CsCl-type ThBi: calculated and measured properties

### Lattice constant a
| source | value | notes |
|---|---|---|
| r²SCAN | 3.939 Å | calculated |
| PBEsol | 3.886 Å | calculated |
| lab | 3.909 Å | quoted from Borzone et al. |